| Compound | Symmetry | Case | observed | Functional | Remark | Result |
|---|---|---|---|---|---|---|
| Rb | Im-3m | K substituting for Rb, 1 in 32 | - | rev-vdW-DF2 | - | density of electronic states g(E) within roughly 0.4 eV on either side of the Fermi level 0.915 states/eV per atom |
| rock-salt HfC | Fm-3m | W substituting for Hf, 1 in 16 | - | DFT (PBE) | - | density of electronic states g(E) within roughly 0.4 eV on either side of the Fermi level 0.187 states/eV per atom |
| Ba5Al5Pb | P-6m2, No. 187 | neutral Pb interstitial (Pb_{i}), 33-atom simulation cell | - | DFT (PBE) | - | density of electronic states g(E) within roughly 0.4 eV on either side of the Fermi level 0.473 states/eV per atom |
| RhSi | P2_1/c, No. 14 | (010) facet, d_slab = 6.9 Å | - | RPBE | - | density of electronic states g(E) within roughly 0.4 eV on either side of the Fermi level 0.371 states/eV per atom |
| NaAlSi | P4/nmm, No. 129 | Ga-for-Al substitution (Ga_{Al}), biaxial ε∥ = +0.75% on (001), doping level 1/8 | - | DFT (PBEsol) | - | density of electronic states g(E) within roughly 0.4 eV on either side of the Fermi level 0.165 states/eV per atom |
| manganosite (MnO) | - | - | ordered moment 4.8 μB (for Mn) | DFT (PBE) | not the ground state | density of electronic states g(E) within roughly 0.4 eV on either side of the Fermi level 0.439 states/eV per atom; spin polarization around the Fermi energy 29.44 %; largest local magnetic moment (spin contribution) 4.314 μ_B |
| TiMoS4 | R3m, No. 160 | - | - | GFN1-xTB (tight binding) | doubtful: it relaxed to a cell whose proportions differ from the given one's by over 8% | density of electronic states g(E) within roughly 0.4 eV on either side of the Fermi level 0.510 states/eV per atom |
| Hf2Pd | I4/mmm, No. 139 | - | - | DFT (PBEsol) | - | density of electronic states g(E) within roughly 0.4 eV on either side of the Fermi level 0.639 states/eV per atom |
| HfZrCO | R3m, No. 160 | F-for-O substitution (F_{O}), on 1 of 7 sublattice sites | - | DFT (PBE) | - | density of electronic states g(E) within roughly 0.4 eV on either side of the Fermi level 0.309 states/eV per atom |
| NiAs-type CrTe | P6_3/mmc, No. 194 | - | ordered moment 2.45 μB (NiAs type, for Cr) | RPBE | - | density of electronic states g(E) within roughly 0.4 eV on either side of the Fermi level 0.543 states/eV per atom; spin polarization around the Fermi energy 54.55 %; largest local magnetic moment (spin contribution) 3.663 μ_B |
| Hf2CN | P4/mmm, No. 123 | - | - | r2SCAN meta-GGA | - | density of electronic states g(E) within roughly 0.4 eV on either side of the Fermi level 0.194 states/eV per atom |
| Si2CGe | P3m1, No. 156 | - | - | DFT (PBE) | - | density of electronic states g(E) within roughly 0.4 eV on either side of the Fermi level 0.183 states/eV per atom |
| alpha-Co | P6_3/mmc, No. 194 | ε_biaxial = -1.2%, strain plane (0001) | unstrained Co (P63/mmc): ordered moment 1.71 μB (powder, for Co) | SCAN | - | density of electronic states g(E) within roughly 0.4 eV on either side of the Fermi level 0.803 states/eV per atom; spin polarization around the Fermi energy -69.22 %; largest local magnetic moment (spin contribution) 1.738 μ_B |
| Ga3AlAs2Bi2 | Pm, No. 6 | - | - | DFT (PBE) | - | density of electronic states g(E) within roughly 0.4 eV on either side of the Fermi level 0.117 states/eV per atom |
| Pt2SSe3 | P3m1 | I substituting for Se (site 3 of 3), 8.33% I | - | SCAN | - | density of electronic states g(E) within roughly 0.4 eV on either side of the Fermi level 0.248 states/eV per atom |
| lacunar spinel GaNb4Se8 | - | neutral Ga interstitial (Ga_{i}), 26-atom simulation cell | - | GFN1-xTB (tight binding) | - | density of electronic states g(E) within roughly 0.4 eV on either side of the Fermi level 0.854 states/eV per atom |
| Ta2VNb3C6 | C2/m, No. 12 | - | - | revPBE | - | density of electronic states g(E) within roughly 0.4 eV on either side of the Fermi level 0.377 states/eV per atom |
| TiMoSe2Te2 | P3m1 | - | - | PBE+D3(BJ) | - | density of electronic states g(E) within roughly 0.4 eV on either side of the Fermi level 0.469 states/eV per atom |
| WMoC | P3m1, No. 156 | - | - | DFT (PBEsol) | - | density of electronic states g(E) within roughly 0.4 eV on either side of the Fermi level 0.484 states/eV per atom |
| CoSi2 | R-3m, No. 166 | ε_biaxial = -2.25%, strain plane (111) | - | DFT-LDA | - | density of electronic states g(E) within roughly 0.4 eV on either side of the Fermi level 0.341 states/eV per atom |
| CsSi | Cmcm, No. 63 | neutral Cs vacancy (V_{Cs}), 36-atom simulation cell | - | optB88-vdW | doubtful | density of electronic states g(E) within roughly 0.4 eV on either side of the Fermi level 0.513 states/eV per atom |
| HfNb3Al2C2 | P3m1, No. 156 | - | - | TPSS | - | density of electronic states g(E) within roughly 0.4 eV on either side of the Fermi level 0.349 states/eV per atom |
| Ba2HfRuO6 | P4/mmm, No. 123 | F-for-O substitution (F_{O}) (next to 2 Ru), 8.33% F substitution | - | r2SCAN meta-GGA | not the ground state | density of electronic states g(E) within roughly 0.4 eV on either side of the Fermi level 0.184 states/eV per atom |
| TaNbN | Cm | - | - | DFT-LDA | doubtful: the average over energy may be far from the value at the Fermi level itself, and can even change the other way | density of electronic states g(E) within roughly 0.4 eV on either side of the Fermi level 0.390 states/eV per atom |